DFT results

formula, space group, system, theory, remark, result, expt.
Al4InPtY, "P4/mmm, no. 123", -, SevenNet-l3i5 (machine-learned potential), -, C44 27.72 GPa; ν (Hill average) 0.351; aggregate compressional wave velocity VP 4.647 km/s; aggregate shear-wave velocity VS 2.225 km/s; θD^el 277.5 K, -
SrAl2S4, I422, +0.8% biaxial strain in the (110) plane, QSGW, -, theoretical minimum direct energy gap 6.036 eV, -
Zn2AgZr3, "P4mm, no. 99", -, LDA, doubtful: it relaxed to a cell whose proportions differ from the given one's by over 8%, ΔHf -0.18 eV per atom, -
In2La4CaSrN2, "I4/mmm, no. 139", uniaxial strain ε = +2.4% along [110], r²SCAN, -, average transverse strain -0.567 %, -
SrBaF2, "R-3m, no. 166", +3% (0001) biaxial strain, r²SCAN, -, perpendicular strain ε⊥ along the (0001) normal -2.038 %, -
InCuPd2, "I4/mmm, no. 139", -, HSE, -, theoretical energy gap 0.00 eV, -
CaBr2, "Fm-3m, no. 225", -, r2SCAN+D3(BJ)-ATM, -, volume 29.7 Å^3/atom, CaBr2 (Pnnm): volume = 32.74 Å³/atom (diffraction)
InYTe2, "R-3m, no. 166", -, GGA-PBEsol, -, arithmetic mean of the Voigt and Reuss shear moduli 22.58 GPa; isotropic Young's modulus in the Voigt–Reuss–Hill (VRH) scheme 55.28 GPa; C11 59.49 GPa; C12 13.99 GPa; C13 23.52 GPa; C33 60.81 GPa, -
Mg5CdS2Se2Te2, P1, on the lattice of Mg5ZnS2Se2Te2, HSE, -, theoretical minimum direct energy gap 2.765 eV, -
Ag2Pt4Mg2B, "I4/mmm, no. 139", -, PET-OMAD-S (machine-learned potential), -, lowest Γ-point phonon frequency excluding acoustic modes (imaginary reported as negative) 63.78 1/cm, -
Heusler FeCo2Sn, Fm-3m, -, GGA-PBEsol, -, lowest Γ-point phonon frequency excluding acoustic modes (imaginary reported as negative) 177.8 1/cm, -
Bi2Sr2Ba, "P-3m1, no. 164", -, PBEsol+SOC, -, theoretical minimum direct energy gap 0.515 eV, -
ferroelectric NbLiO3, "R3c, no. 161", -, HSE, -, lowest Γ-point phonon frequency excluding acoustic modes (imaginary reported as negative) 154.0 1/cm, -
3R-WS2, "R3m, no. 160", under +1.5% shear between [1-100] and [11-20], HSE06+D3(BJ), -, theoretical minimum direct energy gap 2.367 eV, "unstrained WS2 (3R, R3m): smallest direct gap = 2.06 eV (77 K, A exciton transition energy, exciton binding not added)"
Li5HF4, "R-3m, no. 166", -, GGA-PBEsol, -, electron band mass 0.73 m0, -
monoclinic As2Se3, -, uniaxial strain ε = -1% along [001], rVV10, without LO-TO splitting, highest Γ-point phonon frequency 257 1/cm, -
Cu5Pt, "P2/m, no. 10", -, HSE, -, electronic DOS in a window of about ±0.4 eV centered on the Fermi energy 0.220 states/eV per atom, -
chalcopyrite GaCuTe2, -, uniaxial strain ε = +3% along [110], HSE, -, volume 28.0 Å^3/atom, -
hafnon (HfSiO4), -, -, GGA-PBEsol, -, "isotropic average of the lattice thermal conductivity tensor at 300 K 19.81 W/(m·K); κL (⊥ c, 300 K) 19.33 W/(m·K); κph ∥ c at 300 K 20.76 W/(m·K); lattice thermal conductivity (κxx + κyy + κzz)/3 at 300 K with one isotope per element 19.93 W/(m·K)", "thermal conductivity = 13.3 W/(m K) (polycrystal, 97.6% dense, 303 K, laser flash and hot disk), thermal conductivity = 11 W/(m K) (polycrystal, 295 K)"
Cd2MgSeTe2, "Cm, no. 8", at 8 gigapascals, evGW0@PBEsol, -, theoretical energy gap 2.38 eV, -
Nb3Au2, I4/mmm, +1.2% biaxial strain in the (001) plane, mBEEF, -, electronic DOS in a window of about ±0.2 eV centered on the Fermi energy 0.636 states/eV per atom; total energy per atom referenced to zero strain 4.270 meV/atom; avg. in-plane stress (+ = tension) 3.471 GPa, -
CuRh, "Amm2, no. 38", -, SevenNet-l3i5 (machine-learned potential), -, arithmetic mean of the Voigt and Reuss shear moduli 42.98 GPa; isotropic Young's modulus in the Voigt–Reuss–Hill (VRH) scheme 119.8 GPa; ν (Hill average) 0.394; aggregate compressional wave velocity VP 4.821 km/s; aggregate shear-wave velocity VS 2.020 km/s; θD^el 288.4 K, -
PtTa5, "C2/m, no. 12", -, r²SCAN, -, minimum first-shell coordination distance d_min of Ta 2.819 angstrom; largest Ta–ligand distance in the first coordination shell 3.372 angstrom, -
WBiBaNaO6, "F-43m, no. 216", -, BLYP, -, theoretical energy gap 1.89 eV, -
NbRuIrCo, Pmmm, +0.8% biaxial strain in the (001) plane, GGA-PBEsol, -, lowest Γ-point phonon frequency excluding acoustic modes (imaginary reported as negative) 142.4 1/cm, -
HgMgS2, "Pmn2_1, no. 31", -, r²SCAN, -, volume 22.6 Å^3/atom, -
Cd2Li2Cs2TeSe3, "C2, no. 5", -, PET-OMat-S (machine-learned potential), -, aggregate shear-wave velocity VS 1.502 km/s; θD^el 158.2 K, -
Al2GaB2Sb5, "R3m, no. 160", uniaxial strain ε = -0.5% along [0001], r²SCAN, -, volume 24.6 Å^3/atom, -
beta-Si3N4, -, uniaxial strain ε = -1.5% along [11-20], LDA, -, volume 10.2 Å^3/atom, unstrained Si3N4 (P63/m): volume = 10.42 Å³/atom (diffraction)
scheelite-type CaMoO4, I41/a, -, PET-MAD-S 1.6 (machine-learned potential), -, volume 13.0 Å^3/atom, "volume = 12.99 Å³/atom (298 K, diffraction)"
Li3As, Pm-3n, on the lattice of Li3P, GGA-PBEsol, doubtful, average ε∞ 9.643; long-wavelength refractive index n∞ averaged over polarisation directions 3.105, "unstrained Li3As (P63/mmc): refractive index = 2.28 (at 589 nm, only one index listed)"
Al3LuO6, "R3, no. 146", -, mBEEF, -, volume 9.5 Å^3/atom, -